| Formula | Symmetry | experimental value | Functional | K0 [GPa] |
|---|---|---|---|---|
| rutile VO2 | P42/mnm | VO2 (monoclinic M1, P21/c): bulk modulus = 194 GPa (single crystal, 300 K, single-crystal XRD equation of state) | DFT (LDA) | 278 |